Simulation summary

Ba2Ag4InSn3 (space group C222); r2SCAN; density of states within about 0.4 eV of the Fermi level: 0.482 states/eV per atom
BaLaZn2Si2 (space group P-3m1); PBEsol; density of states within about 0.4 eV of the Fermi level: 0.531 states/eV per atom
Mo3VSe8 (space group P-6m2), neutral vacant molybdenum site (Va(Mo)) (site 2 of 2), 36-atom supercell; r²SCAN+rVV10; density of states within about 0.4 eV of the Fermi level: 0.306 states/eV per atom; spin polarisation near the Fermi level: 1.42 %; largest spin moment on one atom: 1.116 μB
LiNi2P2 (space group I4/mmm), neutral vacant nickel site (Va(Ni)), 25-atom supercell; HSEsol; density of states within about 0.4 eV of the Fermi level: 0.370 states/eV per atom
Ca4MgAg3 (space group P4/mmm), neutral vacant silver site (Va(Ag)) (site 3 of 3), 32-atom supercell; MS-PBEl; density of states within about 0.4 eV of the Fermi level: 0.714 states/eV per atom
NbSn2S4Se2 (space group C2/m); rVV10; density of states within about 0.4 eV of the Fermi level: 0.360 states/eV per atom
SrPtIn (space group P31m), indium-site lead (Pb(In)), 1 of 9 replaced; r²SCAN+SOC; density of states within about 0.4 eV of the Fermi level: 0.470 states/eV per atom
ordered In1.5Ga1.5Se4 (space group R-3m); r²SCAN+D3(BJ)-ATM+SOC; density of states within about 0.4 eV of the Fermi level: 0.266 states/eV per atom
ordered HfS0.75SeTe0.25 (space group P3m1), hafnium-site zirconium (Zr(Hf)) (site 2 of 4), 6.25% Zr-doped; rVV10 (remark: doubtful: the k-mesh, or the interpolation on it, may be too coarse); density of states within about 0.4 eV of the Fermi level: 0.184 states/eV per atom
Y6Si2SbTe3 (space group P-1), silicon-site indium (In(Si)), 1 of 6 replaced; optB88-vdW; density of states within about 0.4 eV of the Fermi level: 0.302 states/eV per atom
Ta2MoCo5 (space group Pmmm); r2SCAN; density of states within about 0.4 eV of the Fermi level: 0.934 states/eV per atom
Hf4AuZnC2 (space group P-6m2); HSE06; density of states within about 0.4 eV of the Fermi level: 0.446 states/eV per atom
LaCoGa6 (space group P4/mmm), gallium-site aluminum (Al(Ga)) (next to 2 Co and 3 Ga), 1 of 24 replaced; r2SCAN; density of states within about 0.4 eV of the Fermi level: 0.391 states/eV per atom
Y3Au2Al3 (space group P31m), gold-site cadmium (Cd(Au)), 1 of 6 replaced; OFR2; density of states within about 0.4 eV of the Fermi level: 0.693 states/eV per atom
V2MoCr (space group P4/mmm), neutral V vacancy, 32-atom cell; r²SCAN+rVV10; density of states within about 0.4 eV of the Fermi level: 0.888 states/eV per atom
WV2O6 (space group P42/mnm); PBEsol; density of states within about 0.4 eV of the Fermi level: 0.565 states/eV per atom; spin polarisation near the Fermi level: 45.89 %; largest spin moment on one atom: 1.283 μB; vs lab value: ordered moment 0.9 μB (for V, neutron powder diffraction)
MgPt2Pd8 (space group P-1); BEEF-vdW; density of states within about 0.4 eV of the Fermi level: 1.300 states/eV per atom
TiCu2Ge (space group P4/mmm), neutral carbon in an interstitial position (C(i)), 32-atom supercell; PBEsol; density of states within about 0.4 eV of the Fermi level: 0.496 states/eV per atom
MoAl5 (space group P6322); PBEsol; density of states within about 0.4 eV of the Fermi level: 0.193 states/eV per atom
TiSnTaS6 (space group Cm), neutral sulfur self-interstitial (S(i)), 27-atom supercell; HSE06+D3(BJ); density of states within about 0.4 eV of the Fermi level: 0.257 states/eV per atom
Mn2FeGaC (space group P4/mmm); r²SCAN+rVV10; density of states within about 0.4 eV of the Fermi level: 0.460 states/eV per atom; spin polarisation near the Fermi level: -27.85 %; largest spin moment on one atom: 3.107 μB
Zr6IrSb2 (space group P-62m); HSE06; density of states within about 0.4 eV of the Fermi level: 0.540 states/eV per atom
ruthenium dinitride (space group Pnnm), nitrogen-site carbon (C(N)), 6.25% C-doped; HSE06 (remark: doubtful: this method may have relaxed the cell to another structure than the given one); density of states within about 0.4 eV of the Fermi level: 0.192 states/eV per atom
Mg14AgIn (space group P4/mmm), neutral N interstitial, 32-atom cell; r²SCAN+SOC; density of states within about 0.4 eV of the Fermi level: 0.376 states/eV per atom